Computed values

Hf2N2S [P63/mmc]; GGA-PBEsol; bulk modulus B 184 GPa
ZrCoSi2 [Pmn21]; PET-OMat-S (machine-learned potential); bulk modulus B 157 GPa
CdH2O2 [P-3m1, #164]; rev-vdW-DF2; bulk modulus B 48 GPa [observed: bulk modulus 37.6 GPa (powder, 300 K, X-ray diffraction in a diamond anvil cell)]
GeRu2Si [P2_1, #4]; MACE-MPA-0 (machine-learned potential); bulk modulus B 166 GPa